Calculated properties

Calculations on NaIrSe2 [R3m] with LDA yield a calculated electronic band gap of 0.46 eV.

Calculations on La4Pd3O8 [I4/mmm] (+1.6% biaxial strain in the (001) plane) with TM yield a calculated electronic band gap of 0.00 eV.

With HISS, we obtain for AgInSn2 [P4/mmm] ([100], [001] shear strain component = +4.5%) a calculated electronic band gap of 0.00 eV.

Calculations on BaMgB2O5 [C2] ((100) in-plane biaxial strain of -0.5%) with HSE12s yield a calculated electronic band gap of 6.47 eV.

With HSE06, we obtain for Ni2Ga2Ge [C2/m] a calculated electronic band gap of 0.00 eV.

With r²SCAN, we obtain for LiHfIrGe [F-43m] a calculated electronic band gap of 1.48 eV.

Calculations on Hf2MoIn [Cmmm] with HSE06 yield a calculated electronic band gap of 0.00 eV.

Calculations on HfZrCN [R3m] with r²SCAN yield a calculated electronic band gap of 0.00 eV.

Calculations on wurtzite CdSe [P63mc] (+1.12% shear strain between [1-100] and [0001]) with HSE06 yield a calculated electronic band gap of 1.57 eV. In experiments on unstrained CdSe (α, P63mc), the band gap is 1.74 eV (298 K).

Calculations on MnIrCoGe [F-43m] (at 3 GPa) with PBEsol+SOC yield a calculated electronic band gap of 0.00 eV.

With HSE06, we obtain for TiMoCu [P4/nmm] a calculated electronic band gap of 0.00 eV.

With HSE06, we obtain for TiZrSnC [P63mc] a calculated electronic band gap of 0.00 eV.

Calculations on CaSr5As4 [P-3m1] with HSEsol yield a calculated electronic band gap of 1.31 eV.

Calculations on MnBiSbO6 [P312] with r2SCAN+SOC yield a calculated electronic band gap of 0.00 eV.

Calculations on WNiGa [P-62m] with SCAN yield a calculated electronic band gap of 0.00 eV.

Calculations on K2TlInCl8 [I-4] (at 1 GPa) with r²SCAN yield a calculated electronic band gap of 3.06 eV.

With r²SCAN, we obtain for CrGa2Te4 [P-3m1] a calculated electronic band gap of 0.00 eV.

With r²SCAN, we obtain for In5AlP6 [P3m1] (on the lattice of In5AlAs6) a calculated electronic band gap of 0.75 eV.

Calculations on AlAgZn [P-6m2] (same cell size and shape as MgAgZn) with r²SCAN yield a calculated electronic band gap of 0.00 eV.

Calculations on Mo2O3 [R-3c] (+1% uniaxial strain along [11-20]) with HSE12s yield a calculated electronic band gap of 0.00 eV.

Calculations on Ba2V3O9 [P21] with HSE06 yield a calculated electronic band gap of 2.89 eV.

With LDA, we obtain for Ti4Bi2SbAs5 [Pm] a calculated electronic band gap of 0.00 eV.

Calculations on ZnCdSe2 [Cm] (at 1 GPa) with DD-PBE0 yield a calculated electronic band gap of 1.84 eV. Experimentally, ZnCdSe2 (alloy, F-43m) at ambient pressure has a band gap of 2.1 eV (experimental value quoted from Adachi's 2009 compilation).

With HSE06, we obtain for Ag2InAlSe4 [I-4] a calculated electronic band gap of 1.62 eV.